Cu$_8$Ge (I4/mmm), (001) in-plane biaxial strain of -1% / r2SCAN / strain normal to the (001) plane 1.309 %
CuNbO$_3$ (C2/m) / TASK / theoretical band gap 1.47 eV; vs experiment: band gap = 1.89 eV (powder, diffuse reflectance)
Ta$_3$VC$_4$ (Pm$\bar{3}$m), ε_[001] = +0.8%, uniaxial / AM05 / theoretical band gap 0.00 eV
V2Pt2S6TeSe (P1), spins alternating (001) planes / r2SCAN+D3(BJ) / density 6.266 g/cm³ / mean distance to the nearest neighbour 2.361 Å
Hg$_3$Zn$_5$S$_7$Se (P3m1) / PBEsol (remark: doubtful: the gap is so narrow that the bands may be inverted) / hole mass (harmonic mean over directions) 0.196 m_e
carbon dioxide (P4$_2$/mnm) / r2SCAN+D3(BJ) (remark: doubtful: two programs disagree under rVV10) / hole mass (harmonic mean over directions) 3.377 m_e
silicon tetrafluoride (C2/c), (001) in-plane biaxial strain of -1% / HSE06+D3 / mean electron mass 0.64 m_e
Ta$_4$V$_5$ (P$\bar{3}$m1) / r2SCAN / density of states within about 0.2 eV of the Fermi level 1.597 states/eV per atom / shear modulus (Hill average) 44.54 GPa / Young's modulus (Hill average) 124.1 GPa / elastic constant C11 250.4 GPa / elastic constant C12 166.4 GPa / elastic constant C13 168.7 GPa
BaMn2F6 (P-31m) / PBEsol (remark: doubtful) / hole mass (harmonic mean over directions) 6.785 m_e
Co$_4$SSe$_2$Te (C222) / r2SCAN / density 6.726 g/cm³ / mean distance to the nearest neighbour 2.183 Å / lattice constant a 5.534 Å / lattice constant b 14.52 Å / lattice constant c 10.20 Å / mean distance from the Co site to its 4 nearest neighbours 2.276 Å
MnCoGa (I4mm) / RPA@PBEsol (remark: doubtful: it includes the strain energy of another functional's geometry) / energy of formation -0.15 eV/atom
Re$_5$Ga (Cmmm) / PBEsol / lowest optical phonon at the zone centre (negative if imaginary) 73.91 cm⁻¹
HgCdZn$_5$O$_7$ (R3m) / PBEsol / density 6.824 g/cm³ / mean distance to the nearest neighbour 2.002 Å / lattice constant a 3.285 Å / lattice constant c 58.74 Å / mean distance from the Hg site to its 4 nearest neighbours 2.235 Å
Ti$_5$Ga$_3$ (Cmmm) / r2SCAN / density 5.870 g/cm³ / mean distance to the nearest neighbour 2.687 Å / lattice constant a 6.202 Å / lattice constant b 9.097 Å / lattice constant c 4.497 Å / mean distance from the Ga site to its 12 nearest neighbours 2.869 Å
Ti$_2$Co$_3$Al (R$\bar{3}$m) / PBEsol / elastic constant C33 338.9 GPa / elastic constant C44 78.91 GPa / Poisson's ratio (Hill average) 0.280 / longitudinal speed of sound in a polycrystal 7.032 km/s / transverse speed of sound in a polycrystal 3.886 km/s / elastic Debye temperature 557.1 K
copper niobium selenide (I$\bar{4}$2m) / PET-OMAD-S (machine-learned potential) / volume 21.1 Å³/atom
KFeO$_3$ (R$\bar{3}$) / PBEsol / lattice constant a 5.037 Å / lattice constant c 17.70 Å / density 3.663 g/cm³ / mean distance to the nearest neighbour 1.973 Å
Mg$_2$Ti$_2$Ir$_2$InAl (P$\bar{4}$m2) / WC / hole mass (harmonic mean over directions) 0.686 m_e
Sr$_3$TaN$_3$ (Cmcm) / WC (remark: doubtful: it includes the strain energy of another functional's geometry) / energy of formation -0.98 eV/atom
In$_2$Ga$_3$Al$_2$P$_7$ (R3m), ε_[1$\bar{1}$00] = +1.5%, uniaxial / r2SCAN (remark: doubtful) / mean electron mass 0.16 m_e
MoCo$_3$ (I4/mmm), with the lattice vectors of MoPt$_3$ / r2SCAN (remark: doubtful) / mean distance to the nearest neighbour 2.746 Å / mean distance from the Co site to its 12 nearest neighbours 2.782 Å
K4Au2PBi (Amm2), +2% uniaxial strain along [100], other dimensions held / r2SCAN / energy relative to the unstrained cell 0.918 meV/atom / uniaxial stress, positive in tension 0.487 GPa
CaTiCl6 (R-3m) / PBEsol (remark: without LO-TO splitting) / top optical phonon 369 cm-1
Mn$_6$FeInO$_2$ (Fm$\bar{3}$m), (001) in-plane biaxial strain of -2.4% / r2SCAN / volume 13.4 Å³/atom